Compound & Symmetry & System & experimental value & Method & Remark & Result \\
\hline
tetragonal OSn & - & (001) in-plane biaxial strain of +1.6% & - & PBE+D3(BJ) & doubtful & energy relative to the unstrained structure 3.990 meV atom⁻¹ \\
ReMoO6 & Imma & at 4.5 GPa & - & BLYP & - & D(E) averaged from about 0.4 eV below to about 0.4 eV above EF 0.180 states/eV per atom \\
GeSi6Sn & P-42m & - & - & SCAN & - & average volume per atom 21.9 Å³/atom \\
Hf3O8Zr & Amm2 & uniaxial strain ∥ [010]: -2.4% & - & DFT-PBEsol & - & distance from Zr to its farthest first-shell neighbor 2.089 Å; avg. transverse strain εT 0.867 % \\
Ge2SSe3Sn2 & Pm & - & - & r2SCAN+rVV10 & - & direction-averaged hole mass mh (harmonic mean) 0.572 m₀ \\
O4TiZr & I-4m2 & (001) in-plane biaxial strain of -1.6% & - & DFT-PBE & - & energy relative to the unstrained structure 5.357 meV atom⁻¹; mean biaxial stress (tension positive) -3.946 GPa \\
KO6ScTi2 & I-42m & at a pressure of 12 GPa & - & DFT-PBE & - & direction-averaged hole mass mh (harmonic mean) 1.025 m₀ \\
Ge2SSe & - & two-dimensional (2D) nanosheet, +2% equibiaxial in-plane strain & - & HSEsol & - & EA 3.35 eV \\
AsIn2P & P-4m2 & - & - & GFN1-xTB (tight binding) & - & lowest zone-centre optic mode frequency (negative when imaginary) 33.23 cm⁻¹ \\
Br3Cl3Ir2 & Pm & - & - & DFT (r2SCAN) & - & direction-averaged hole mass mh (harmonic mean) 2.255 m₀ \\
CuGaSi & P4/nmm & (001) in-plane biaxial strain of -4.5% & - & PET-MAD-S 1.6 (machine-learned potential) & - & average volume per atom 15.3 Å³/atom \\
wurtzite CdO & - & - & CdO (Fm-3m): band gap = 0.8 eV & LAK & - & calculated band-gap energy 0.28 eV \\
In6N2As3Sb & P3m1 & -1% uniaxial strain along [11-20] & - & DFT (LDA) & - & lattice parameter along the a axis 4.030 Å; lattice parameter c 20.41 Å; density 6.200 g/cm³; mean NN distance 2.389 Å; shortest In–X distance (X in the first shell) 2.123 Å; distance from In to its farthest first-shell neighbor 2.621 Å \\
Co2W & Fd-3m & - & - & WC & doubtful: the smearing may have much effect on the result & largest single-site spin moment (m_max) 0.000 Bohr magnetons \\
δ-AuSn & - & at a pressure of 1 GPa & - & DFT-PBE & - & D(E) averaged from about 0.2 eV below to about 0.2 eV above EF 0.331 states/eV per atom; mean Fermi velocity ⟨vF⟩ 11.54 10⁵ m/s \\
Ge2NiPt & Pmc2_1 & - & - & DFT-PBEsol & - & D(E) averaged from about 0.2 eV below to about 0.2 eV above EF 0.294 states/eV per atom \\
tetragonal BaO3Ti & P4mm & at a pressure of 2 GPa & BaO3Ti (P4mm): band gap = 3.3 eV (n-type) & hybrid DFT (HSE06) & - & calculated band-gap energy 3.24 eV \\
FeMn2Ni & P4/mmm & constrained to the FePt2Ni lattice & - & MACE-MPA-0 (machine-learned potential) & - & compression modulus 56 GPa \\
Cl3CsGe & R3m & - & highest zone-centre phonon = 237 cm⁻¹ (powder, unpolarised Raman) & DFT-PBEsol & without LO-TO splitting & highest optical phonon frequency at Γ 169 cm⁻¹ \\
La2AuAgAl6 & P4mm & - & - & DFT-PBEsol & - & average volume per atom 20.6 Å³/atom \\
Hf2NiZn3 & P63/mmc & - & - & DFT-PBE & - & net magnetic moment μ 0.00 μB/atom \\
In2N7Sc4Y & Cm & uniaxial strain ∥ [010]: +3.6% & - & MACE-MPA-0+D3(BJ) (machine-learned potential) & - & average volume per atom 12.3 Å³/atom \\
Cu3Ni3Sn2 & Amm2 & (001) in-plane biaxial strain of -1.5% & - & DFT-PBE & - & D(E) averaged from about 0.2 eV below to about 0.2 eV above EF 0.544 states/eV per atom; energy relative to the unstrained structure 4.178 meV atom⁻¹; mean biaxial stress (tension positive) -3.074 GPa \\
cubic SrTiO3 & Pm-3m & on the lattice of BaTiO3 & - & MACE-MPA-0+D3(BJ) (machine-learned potential) & - & lowest zone-centre optic mode frequency (negative when imaginary) -211.4 cm⁻¹ \\
AsGaIn2Sb2 & Imm2 & +3.6% (010) biaxial strain, out-of-plane dimension fixed & - & DFT (r2SCAN) & - & energy relative to the unstrained structure 26.77 meV atom⁻¹; mean biaxial stress (tension positive) 3.600 GPa \\
Ga2InP3 & Cc & - & - & DFT (LDA) & - & lowest zone-centre optic mode frequency (negative when imaginary) 65.71 cm⁻¹ \\
Cl2CsI & R-3m & [0001], [1-100] shear strain component = +4.5% & - & DFT-PBE & without LO-TO splitting & highest optical phonon frequency at Γ 251 cm⁻¹ \\
BaCr4O9 & P-6c2 & - & - & PBE+U & - & lattice parameter along the a axis 6.923 Å; lattice parameter c 10.40 Å \\
Rh6TaW & P4/mmm & constrained to the TaWCo6 lattice & - & vdW-DF-cx & - & D(E) averaged from about 0.2 eV below to about 0.2 eV above EF 0.420 states/eV per atom \\
CdMgTe2 & R3m & (0001) in-plane biaxial strain of +0.75% & - & PET-OMat-S (machine-learned potential) & - & energy relative to the unstrained structure 0.814 meV atom⁻¹; mean biaxial stress (tension positive) 0.487 GPa \\
GeSiTi & C2/c & +1.6% (001) biaxial strain, out-of-plane dimension fixed & - & DFT-PBEsol & - & D(E) averaged from about 0.2 eV below to about 0.2 eV above EF 0.361 states/eV per atom; energy relative to the unstrained structure 6.359 meV atom⁻¹; mean biaxial stress (tension positive) 4.786 GPa \\
cubic AsB & F-43m & at a pressure of 4 GPa & AsB (F-43m) at ambient pressure: volume = 13.63 Å³/atom (diffraction) & GFN1-xTB (tight binding) & - & average volume per atom 12.7 Å³/atom \\